[PET-OMAD-S (machine-learned potential)] BaRu2P2 in No. 139: volume = 19.3 Å3/atom
[PW91] wurtzite AgBr in No. 186: volume = 31.2 Å3/atom [observed: AgBr (Fm-3m): volume 24.04 Å³/atom (diffraction)]